Q: What does optB88-vdW give for B2 ScCu in Pm-3m?
A: The elastic stiffness coefficient c44 is 48.20 GPa, the νH is 0.313, the vL (polycrystal) is 5.231 km s⁻¹, the transverse elastic wave velocity in the polycrystal is 2.727 km s⁻¹ and the Debye temperature ΘD from the average sound velocity is 353.2 K.

Q: What does DFT (PBE) give for Li2O in Pn-3m (remark: doubtful: the cell is unstable against strain in DFT)?
A: The elastic stiffness coefficient c11 is 47.71 GPa, the elastic stiffness coefficient c12 is 54.33 GPa and the elastic stiffness coefficient c44 is 32.97 GPa.

Task: estimate the PET-OMAD-S (machine-learned potential) result for Ge3Si7 in R3m (+1% biaxial strain in the (0001) plane).
Answer: average volume per atom 21.1 A^3/atom

Task: estimate the PET-MAD-S 1.6 (machine-learned potential) result for PbSi5C6 in P3m1 (-1.6% biaxial strain in the (10-10) plane).
Answer: ΔE vs. the undeformed cell 7.501 meV per atom and average in-plane stress (σxx + σyy)/2 (tensile > 0) -6.569 GPa

Q: What does revTPSS give for La2TiBiO6 in P4/mmm (remark: doubtful: it includes the strain energy of another functional's geometry)?
A: The formation energy is -2.34 eV atom⁻¹.

Q: What does HSE06@PBE give for RbBe2BO3F2 in R32 (-3% uniaxial strain along [0001], other dimensions held)?
A: The calculated lowest direct band-gap energy E_dir is 8.116 eV.
As measured, unstrained RbBe2BO3F2 (R32) has an optical gap of 8.18 eV (UV absorption edge).

Q: What does rev-vdW-DF2 give for PMnO3 in P4mm (remark: not the ground state)?
A: The max. atomic spin moment ms is 3.434 Bohr magnetons.

Q: What does DFT-LDA give for Cd3MgZn2O6 in P31m?
A: The calculated electronic band gap is 0.31 eV.

Q: What does LAK give for o-HfO2 in Pca21 (+1.5% shear strain between [100] and [010])?
A: The CBM effective mass is 2.03 m0.

Task: estimate the DFT (PBE) result for TiSe in Pm-3m.
Answer: calculated electronic band gap 0.00 eV

Task: estimate the DFT (PBE) result for HfZrGe2O8 in I-4 (-0.5% uniaxial strain along [110]) (remark: doubtful).
Answer: hole effective mass mh* harmonically averaged over directions 1.454 m0

Task: estimate the DFT (PBEsol) result for ZnHg2STe2 in P3m1 (on the lattice of CdHg2STe2).
Answer: average nearest-neighbor distance 2.626 Å and mean Zn-site bond distance (CN = 4) 2.628 Å